Formula  Symmetry  Theory  Volume per atom [Å^3/atom]  lab value
Ti2NbFe  Cmmm  PET-OMat-S (machine-learned potential)  15.3  -
strontium metasilicate (SrSiO3)  Pna21  rigid-ion Morse (force field)  18.0  SrSiO3 (C2/c): volume 14.92 Å³/atom (293 K, diffraction)